Computed values

tetragonal TiVO4 in I-4m2 | PET-OMat-S (machine-learned potential) | volume 12 Å³ per atom
orthorhombic MgAlGaO4 in Imma | PBEsol | volume 10 Å³ per atom
tetragonal ordered Zr0.75Ti0.25O2 in I-42m | MACE-MPA-0+D3(BJ) (machine-learned potential) | volume 11 Å³ per atom
elpasolite Cs2LiLuCl6 | vdW-DF-C09 | volume 27 Å³ per atom
Co3Pt3Al2 in Fmmm, no spin | r2SCAN | volume 13 Å³ per atom
trigonal SnPt2S3Se3 in P3m1, under uniaxial strain of +0.75% in the [11-20] direction | r²SCAN+D3(BJ) | volume 21 Å³ per atom
trigonal RuIrCo in P3m1 | MACE-MPA-0 (machine-learned potential) | volume 13 Å³ per atom
alpha-LiSiNO | vdW-DF-C09 | volume 10 Å³ per atom
rhombohedral SnCdSe2 in R-3m | PBEsol | volume 24 Å³ per atom
tetragonal ordered Hf0.5Zr0.5GeO4 in I-4, ε_biax = +2% in the (001) plane | PBE | volume 11 Å³ per atom
monoclinic Zr2TiNiSi4 in Pm, ε_biax = -3% in the (010) plane | PBEsol | volume 15 Å³ per atom
Ni2In-type FeNiGe | MACE-MPA-0 (machine-learned potential) | volume 12 Å³ per atom
monoclinic Bi3Se4Br in C2/m, under uniaxial strain of +1.6% in the [010] direction | PBEsol | volume 28 Å³ per atom
tetragonal Cs2CdF2Cl2 in P4/mmm | LDA | volume 27 Å³ per atom
monoclinic MoVSe4 in Pc | MACE-MPA-0 (machine-learned potential) | volume 20 Å³ per atom
orthorhombic W2CoPt in Pmm2, P = 8 GPa | PBEsol | volume 14 Å³ per atom
orthorhombic Ba2In2O5 in Ima2, under uniaxial strain of +0.5% in the [001] direction | PBE | volume 18 Å³ per atom; vs experimental value: unstrained Ba2In2O5 (Ima2): volume 16.97 Å³/atom (diffraction)
Zr2VCN2 in P-3m1 | PBE (remark: doubtful) | volume 11 Å³ per atom
monoclinic ordered YGa0.5Al0.5As2 in Cm | PBEsol | volume 28 Å³ per atom
Ti4MoAl3 in Cm, -2% biaxial strain in the (100) plane | PET-OMAD-S (machine-learned potential) | volume 15 Å³ per atom
baddeleyite TiO2 | MACE-MPA-0 (machine-learned potential) | volume 10 Å³ per atom; vs experimental value: volume 8.68 Å³/atom (diffraction)
alpha-TiO in C2/m, +2% biaxial strain in the (001) plane | SevenNet-l3i5 (machine-learned potential) | volume 11 Å³ per atom; vs experimental value: unstrained TiO (C2/m): volume 10.80 Å³/atom (diffraction)
monoclinic ordered Mg0.25Cd0.5Hg0.25Te in Cm, under uniaxial strain of -2.4% in the [001] direction | MACE-MPA-0 (machine-learned potential) | volume 36 Å³ per atom
otavite (CdCO3) in R-3c, ε_biax = -1.2% in the (10-10) plane | PET-OMat-S (machine-learned potential) | volume 12 Å³ per atom; vs experimental value: unstrained CdCO3 (R-3c): volume 11.39 Å³/atom (diffraction)